Band gap: theory against experiment

### Ag5SbS4 (Cmc21)
| source | value | notes |
|---|---|---|
| GGA-PBEsol | 0.61 eV | calculated |
| HSE06 | 1.56 eV | calculated |
| PBE0 | 2.21 eV | calculated |
| r²SCAN | 1.01 eV | calculated |
| GGA-PBE | 0.54 eV | calculated |
| lab | 1.62 eV | stephanite, powder, diffuse reflectance spectroscopy |
| lab | 1.6 eV | stephanite |

### BaTiO3 (Pm-3m)
| source | value | notes |
|---|---|---|
| LDA | 1.81 eV | calculated |
| PBE+U | 2.02 eV | calculated |
| r²SCAN | 2.15 eV | calculated |
| HSE06 | 3.22 eV | calculated |
| GGA-PBE | 1.65 eV | calculated |
| lab | 3.41 eV | thermal gap from high-temperature equilibrium conductivity (above 600 C), conductivity minimum vs PO2 |

### Rb2Gd4Cu4S9 (C2/m)
| source | value | notes |
|---|---|---|
| HSE06 | 1.77 eV | calculated |
| r²SCAN | 1.07 eV | calculated |
| lab | 1.94 eV | optical gap, at an unstated temperature, by diffuse reflectance |

### Cs2ZnGe3Te8 (P212121)
| source | value | notes |
|---|---|---|
| PBE0 | 2.00 eV | calculated |
| HSE06 | 1.33 eV | calculated |
| GGA-PBE | 0.49 eV | calculated |
| LDA | 0.30 eV | calculated |
| r²SCAN | 0.78 eV | calculated |
| lab | 1.07 eV | orthorhombic |

### CrB-type VB (Cmcm)
| source | value | notes |
|---|---|---|
| GGA-PBE | 0.00 eV | calculated |
| r²SCAN | 0.00 eV | calculated |
| LDA | 0.00 eV | calculated |
| HSE06 | 0.00 eV | calculated |
| GGA-PBEsol | 0.00 eV | calculated |
| lab | 0 eV | metallic, no gap |

### rhombohedral GaF3
| source | value | notes |
|---|---|---|
| mBJ | 8.75 eV | calculated |
| GW (G0W0 from PBEsol) | 8.49 eV | calculated |
| GGA-PBEsol | 4.97 eV | calculated |
| GW (G0W0 from PBE) | 8.51 eV | calculated |
| PBE0 | 7.82 eV | calculated |
| lab | 9.6 eV | rhombohedral |
| lab | 9.8 eV | - |

### LaCrSb3 (Pbcm)
| source | value | notes |
|---|---|---|
| r²SCAN+rVV10 | 0.00 eV | calculated |
| HSE06 | 0.00 eV | calculated |
| GGA-PBE | 0.00 eV | calculated |
| LDA | 0.00 eV | calculated |
| r²SCAN | 0.00 eV | calculated |
| lab | 0 eV | metallic, no gap |

### vacancy-ordered double perovskite Cs2TiBr6
| source | value | notes |
|---|---|---|
| GGA-PBEsol | 1.51 eV | calculated |
| LDA | 1.44 eV | calculated |
| GGA-PBE | 1.61 eV | calculated |
| HSE06 | 2.71 eV | calculated |
| r²SCAN | 1.85 eV | calculated |
| lab | 1.88 eV | optical gap, powder, indirect optical onset |
| lab | 1.8 eV | quasi-direct |
| lab | 1.9 eV | optical gap, powder, diffuse reflectance |
| lab | 1.81 eV | optical gap, vacancy-ordered double perovskite, cubic, powder, optical absorption |